First-principles data

Experiment gives TiO2 (I41/amd) a density of 3.899 g/cm³ (anatase, calculated from X-ray cell) and a cohesive energy of 6.5625 eV per atom (anatase, 0 K). Within r2SCAN meta-GGA, anatase TiO2 (I41/amd) is found to have a density of 3.88 g/cm³, an energy above competing phases of -151 meV/atom and a cohesive energy of 6.78 eV/atom.
Within r2SCAN+rVV10, Ga2GeSe2 (P3m1) is found to have a formation energy of -0.53 eV per atom.
GaNbOCl5 (P-1) was studied in r2SCAN+D4, where its volume equals 27.4 Å³ per atom.
Within r2SCAN meta-GGA, AgK2SbS3 (P213) is found to have a density of 3.38 g/cm³, an energy above competing phases of 25 meV/atom and a cohesive energy of 3.13 eV/atom.
Within PBE0, ScTm3Te6 (C2/m) is found to have a density of 6.74 g/cm³.
CaTh(PO4)2 (Pc) was studied in r2SCAN meta-GGA, where its formation energy equals -3.21 eV per atom.
Li2MgGa3 (I41/amd) was studied in r2SCAN meta-GGA, where its volume equals 16.7 Å³ per atom.
Within HSE06 hybrid DFT, LaAgO3 (Pnma) is found to have a calculated least direct gap of 1.73 eV.
BaSrSnO4 (I4mm) was studied in a calculation of effective masses (r2SCAN on HSE06's structure, without spin-orbit coupling), where its mean hole mass equals 2.11 mₑ, its density-of-states mass of the electrons equals 0.38 mₑ, its electron mass in the lightest direction equals 0.38 mₑ, its electron mass in the heaviest direction equals 0.42 mₑ, its electrons' distance to the next band at their edge equals 1.65 eV and its density-of-states mass of the holes equals 3.95 mₑ.
LuPtZn (Pnma) was studied in GGA-PBEsol, where its density equals 13.29 g/cm³ and its states at Fermi level equals 0.43 per eV per atom.
Within r2SCAN meta-GGA, delafossite LuAgO2 (R-3m) is found to have a density of 8.38 g/cm³, an energy above competing phases of -4 meV/atom and a cohesive energy of 5.69 eV/atom.
Ta2SbS4 (P-3m1) was studied in r2SCAN+rVV10, where its share of sunlight that a flat surface absorbs equals 56 %, its plasmonic quality −ε1/ε2 at 633 nm equals 0.00 and its reflectance at 633 nm equals 34 %.
Pt2YLiAs2 (P63/mmc) was studied in PBEsol with the coupling to phonons, where its Sommerfeld coefficient γ equals 8.41 mJ/(mol K²).
Within r2SCAN+rVV10, Sc2Sr3O5I2 (I4/mmm) (remark: or more) is found to have an electron mass in the heaviest direction of 50 mₑ and a hole mass in the heaviest direction of 50 mₑ.
Within r2SCAN+rVV10, RbHf2AsS3 (Cm) is found to have a net magnetic moment of 0.00 μB per atom.
Within r2SCAN meta-GGA, Be7SiN6 (Pmn21) is found to have a density of 2.87 g/cm³, an energy above competing phases of 38 meV/atom and a cohesive energy of 5.52 eV/atom.
RhLiSeS (P-3m1) (temperature: 300, bands: hse06, carriers: holes, doping: 19) was studied in strained cells' stresses (r2SCAN), where its longitudinal modulus, as AMSET was given it equals 119 GPa.
PdGeS3 (C2/m) was studied in r2SCAN+rVV10, where its volume equals 21.4 Å³ per atom.
Within HSE06 hybrid DFT, SnCuCl3 (R3c) is found to have a calculated least direct gap of 3.54 eV.
CoCu (P4/mmm) was studied in r2SCAN meta-GGA, where its volume equals 11.2 Å³ per atom.
LiBiI4O12 (Cc) was studied in r2SCAN+rVV10, where its density equals 5.71 g/cm³, its energy above competing phases equals 11 meV/atom and its cohesive energy equals 3.16 eV/atom.
In the lab, CdAs2 (I4122) shows an electronic permittivity of 10 (high-frequency reflectivity). CdAs2 (cadmium diarsenide) (I4122) was studied in r2SCAN meta-GGA, where its electronic permittivity by r2SCAN equals 12.46.
Within r2SCAN meta-GGA, ReThB4 (Cmmm) is found to have a phonon-limited resistivity at 300 K along the best direction in r2SCAN of 16.31 μΩ cm, a ratio of the highest to the lowest resistivity by direction in r2SCAN of 1.99, a phonon-limited resistivity at 77 K by Ziman's formula in r2SCAN of 2.22 μΩ cm, a rise of the phonon-limited resistivity with temperature at 300 K in r2SCAN of 0.459 % per K, a Drude lifetime of the electrons at 300 K of 22.7 fs and a plasma energy in r2SCAN of 3.07 eV.
K2Ti4O9 (potassium tetratitanate) (C2/m) was studied in r2SCAN meta-GGA, where its formation energy equals -3.12 eV per atom.
Within r2SCAN meta-GGA, Zn2SbI (P-4m2) is found to have an electronic permittivity by r2SCAN of 7.80.
Experiment gives ScS (Fm-3m) a volume of 17.23 Å³/atom (diffraction) and a formation enthalpy of -413 kJ/mol (NaCl type, 298 K). Within GGA-PBE, rock salt scandium monosulfide (compare: structure) is found to have a volume in PBE of 17.75 Å³ per atom and a formation energy in PBE of -1.889 eV per atom.
Within r2SCAN, harmonic, Li2MgGeO4 (lithium magnesium germanate) (C2/m) is found to have a lowest optical phonon at Γ (negative if imaginary) by r2SCAN of 109 cm⁻¹, a highest phonon at Γ without the LO shift by r2SCAN of 707 cm⁻¹, a lowest phonon among the waves that double the cell (negative if imaginary) by r2SCAN of 94 cm⁻¹, a most imaginary phonon (negative, or 0 if there is none) by r2SCAN of 0 cm⁻¹, a top of the phonon spectrum by r2SCAN of 779 cm⁻¹ and a mean phonon frequency by r2SCAN of 413 cm⁻¹.
Within r2SCAN meta-GGA, BeSi2As2 (I-4m2) is found to have a net magnetic moment of 0.00 μB per atom.
Within r2SCAN, of the electrons alone, at long wavelengths, InTeO3F (P21/c) is found to have a birefringence of 0.213 and a refractive index of 1.940.
Ni16Mg6P7 (Fm-3m) (compare: mixture) was studied in GGA-PBEsol, where its volume in PBEsol equals 11.65 Å³ per atom and its formation energy in PBEsol equals -0.588 eV per atom.
In the lab, SO2 (phase not stated) shows a density of 1.928 g/cm³ (82 K). SO2 (Aea2) was studied in r2SCAN+rVV10, where its density equals 2.09 g/cm³, its energy above competing phases equals -32 meV/atom and its cohesive energy equals 3.99 eV/atom.
Within r2SCAN meta-GGA, BeTh(BO3)2 (C2/c) is found to have a density of 5.77 g/cm³, an energy above competing phases of -29 meV/atom and a cohesive energy of 7.09 eV/atom.